Computed values

r2SCAN+U predicts that Na2Mn2PdO6 (space group C2/m) has a Mn–O nearest-neighbor distance of 1.91 Å, a Pd–O nearest-neighbor distance of 2.01 Å and a Na–O nearest-neighbor distance of 2.34 Å.
r2SCAN + SOC predicts that As2 Ba1 Fe1 Ru1 (space group I-4m2, no. 119) has a magnetocrystalline anisotropy constant of 0.33 MJ/m³ and a magnetocrystalline anisotropy energy of 0.22 meV per magnetic atom.
DFT-r2SCAN predicts that forsterite (Mg2SiO4) (space group Pnma, no. 62) has a bulk modulus K of 132 GPa. In the lab, it shows a bulk modulus of 128 GPa (olivine, ambient-pressure elasticity measurements).
DFT-r2SCAN gives Ag5 Ba1 La4 (space group P4/mmm, no. 123) an ε2^inter(3 eV) of 7.3 and an ε2^inter(5 eV) of 5.4.
DFT-r2SCAN gives Co3 Fe2 Ge1 (space group P-3m1, no. 164) an electronic density of states at the Fermi level N(EF) of 0.17 per eV per atom.
DFT-r2SCAN predicts that Y13Ru2 (space group P-1) has an yttrium 4d occupation number per atom of 2.0, an yttrium 4d band centre (filled states only, Fermi level at zero) of -1.32 eV, a ruthenium 4d occupation number per atom of 7.5 and a ruthenium 4d band centre (filled states only, Fermi level at zero) of -2.39 eV.
DFT-r2SCAN predicts that Au2 Mo1 Ti2 (space group Cmmm, no. 65) has an average volume per atom of 17.2 Å³ per atom.
DFT-r2SCAN predicts that BaLa2Mg2In2 (space group R-3m) has a N_5d(EF) of Ba in states/(eV·Ba atom) of 0.30, a N_5d(EF) of La in states/(eV·La atom) of 0.92, a N_4f(EF) of La in states/(eV·La atom) of 0.047, a N_5s(EF) of In in states/(eV·In atom) of 0.010 and a N_5p(EF) of In in states/(eV·In atom) of 0.15.